Calculated properties

With HSE06, we obtain for chalcopyrite CuGaTe2 [I-42d] (on the r2SCAN+rVV10 structure) a computed band gap of 1.35 eV. Experiment gives CuGaTe2 (I-42d) a band gap of 1.23 eV (chalcopyrite). With HSEsol, we obtain for MnV2O4 [Fd-3m] a spin moment of Mn of 3.98 μB and a spin moment of V of 1.53 μB. Experimentally, MnV2O4 (Fd-3m) has an ordered moment of 4.2 μB (for Mn, roughly, at 5 K, by neutron diffraction, on a powder) and an ordered moment of 1.3 μB (for V, roughly, at 5 K, by neutron diffraction, on a powder). Calculations on SSeZr [No. 156] (on the r2SCAN+rVV10 structure) with G0W0 from r2SCAN, plus r2SCAN's shift by spin-orbit coupling yield a computed least direct gap of 2.14 eV. With AM05, we obtain for honeycomb sodium iridate a volume of 11.4 Å³/atom. With PBE+D3, we obtain for Sc5Ga3 [P63/mcm] a lattice constant a of 8.014 Å and a lattice constant c of 5.836 Å. Measurements on Sc5Ga3 (P63/mcm) find a = 8.067, c = 6.036 Å (Si3Mn5 type). With r2SCAN+DMFT at 600 K, paramagnetic, we obtain for ferroelectric LiTaO3 [R3c] (on the r2SCAN structure) a computed band gap of 6.30 eV. Experimentally, it has a band gap of 4.8 eV. Calculations on skutterudite CeFe₄P₁₂ with vdW-DF-cx yield an elastic constant C33 of 375 GPa, an elastic constant C44 of 132 GPa and an elastic constant C66 of 132 GPa. Calculations on rock salt columbium carbide with BEEF-vdW yield a net magnetic moment of 0.00 μB/atom. With vdW-DF-cx, we obtain for platinum diarsenide (PtAs₂) [No. 205] an isotropic shear modulus of 90.4 GPa, an isotropic Young's modulus of 226 GPa, an isotropic Poisson's ratio of 0.251, an elastic constant C11 of 318 GPa, an elastic constant C12 of 67.9 GPa and an elastic constant C13 of 67.9 GPa. Calculations on Ca3ZrSi2O9 [P21/c] with r²SCAN yield a static dielectric constant of 11.6. In experiments on Ca3ZrSi2O9 (P21/c), the static permittivity is 10.6 (ceramic, at microwave frequency). With r2SCAN+rVV10, we obtain for strontium tantalum gallium silicate (Sr₃Ga₃TaSi₂O₁₄) [No. 150] a formation energy of -2.97 eV/atom. Calculations on Cr2SiO4 [Fddd] with LAK yield a formation energy of -2.42 eV/atom. Calculations on SnF4 [I4/mmm] with revPBE+D3 yield a lattice constant a of 4.162 Å and a lattice constant c of 8.293 Å. As measured, SnF4 (I4/mmm) has a = 4.05, c = 7.93 Å (tetragonal). With r2SCAN with spin-orbit coupling, we obtain for antifluorite Mg2Sn [Fm-3m] (on the r2SCAN structure) (remark: by independent particles and with the shift to HSE06's gap, at long wavelengths) a refractive index of 3.93 and a birefringence of 0.000. When Mg2Sn (Fm-3m) is measured, the refractive index is 3.94. With B3LYP, we obtain for Ni4B3 [Pnma] a volume of 8.5 Å³/atom. When it is measured, the volume is 8.36 Å³/atom (diffraction). With vdW-DF2, we obtain for europium(III) vanadate (EuVO₄) [No. 141] a spin moment of Eu of 6.05 μB. With AM05, we obtain for rock salt strontium monoxide a volume of 17.0 Å³/atom. When it is measured, the volume is 17.19 Å³/atom (298 K, diffraction). With r²SCAN, we obtain for dicobalt boride (Co₂B) [No. 140] a spin moment of Co of 1.43 μB. In experiments on Co2B (I4/mcm), the ordered moment is 0.8 μB (tetragonal CuAl2-type, for Co). Calculations on C₂CeNi [No. 38] with r2SCAN+D4 yield a volume of 13.1 Å³/atom. With HSE06, we obtain for B2 nickel monoaluminide [No. 221] a formation energy of -0.72 eV/atom. Experimentally, it has a formation enthalpy of -0.61 eV/atom (B2). Calculations on cubic trihafnium tetranitride with vdW-DF2 yield a volume of 11.8 Å³/atom. In the lab, it shows a volume of 10.75 Å³/atom (diffraction). With LDA, we obtain for tantalum(V) chloride (TaCl₅) [No. 12] a volume of 24.0 Å³/atom. In the lab, it shows a volume of 26.38 Å³/atom (193 K, diffraction). Calculations on Co3S4 [Fd-3m] with BLYP yield a lattice constant a of 9.592 Å. In the lab, Co3S4 (Fd-3m) shows a = 9.4 Å (spinel). Calculations on Cd4As2Br3 [Pa-3] (on the r2SCAN+rVV10 structure) with r2SCAN0 yield a computed band gap of 2.76 eV.